How well do first-principles methods describe Pr3Tl (Pm-3m)?

Lattice constant a: calculated: PBEsol 4.721 Å | expt.: 4.926 Å (diffraction)
Volume: calculated: r2SCAN 31.78 Å³/atom | expt.: 31.44 Å³/atom (diffraction); 29.88 Å³/atom (diffraction)